Simulation summary

Mo3O3Cl11 (space group P1) by r²SCAN+U+rVV10 => D_calc 2.94 g/cc, energy relative to competing phases 59 meV/atom
RbBrCl2 (space group P6222) by HSE => computed smallest valence-to-conduction band separation at the same k-point 3.29 eV
Hf5GeC4 (space group P63/mmc) by GGA-PBE => rigidity modulus 139.8 GPa, E-modulus 338 GPa
CsLuO2 (space group P63/mmc) by DD-RSH-CAM with spin-orbit coupling => computed E_gap 5.3 eV
beta-Si3N4 (space group P63/m) by HSE => computed smallest valence-to-conduction band separation at the same k-point 6.00 eV; vs experiment: Si3N4 (cubic spinel, Fd-3m): band gap 4.8 eV (powder, soft X-ray absorption and emission spectroscopy)
UScO4 (space group R-3m) by r²SCAN => D_calc 8.10 g/cc, energy relative to competing phases 44 meV/atom, E_coh 7.10 eV/atom
AgSbCl (space group P-3m1), compare: mixture by GGA-PBEsol => PBEsol equilibrium volume 27.82 Å^3/atom, PBEsol formation enthalpy ΔHf at 0 K -0.272 eV/atom
Be4BO8P (space group I-4) by r²SCAN => V/N 8 Å^3/atom
NiCaK2F6 (space group Fm-3m) by r²SCAN => D_calc 3.26 g/cc, energy relative to competing phases 23 meV/atom, E_coh 4.54 eV/atom
BaFe2O4 (space group Imm2) by r²SCAN+U => maximum on-site magnetic moment 3.65 μ_B, magnetisation μ0M 0.00 T, min(E_non-FM) − EFM -317 meV per magnetic atom; vs experiment: BaFe2O4 (gamma, stuffed tridymite, orthorhombic Cmc2_1, Cmc21): ordered moment 3.74 μB (for Fe, 300 K, neutron powder diffraction)
Hf2LiN (space group P63/mmc) by r²SCAN => V/N 17 Å^3/atom
NaLa2PS2 (space group P63/mmc), element: Na by PET-MAD, harmonic, on a structure that the potential relaxed and DFT didn't => lowest Γ-point optical phonon frequency from a machine-learned potential (negative if imaginary) 16 cm⁻¹, highest zone-centre mode wavenumber from an ML force field neglecting LO/TO splitting 287 cm⁻¹, phonon ω_min over cell-doubling q (ML potential, < 0 if imaginary) 11 cm⁻¹, largest imaginary phonon frequency from a machine-learning potential (given as negative, 0 if none) 0 cm⁻¹, upper limit of the phonon spectrum predicted by an ML potential 287 cm⁻¹, MLIP-predicted mean phonon wavenumber 154 cm⁻¹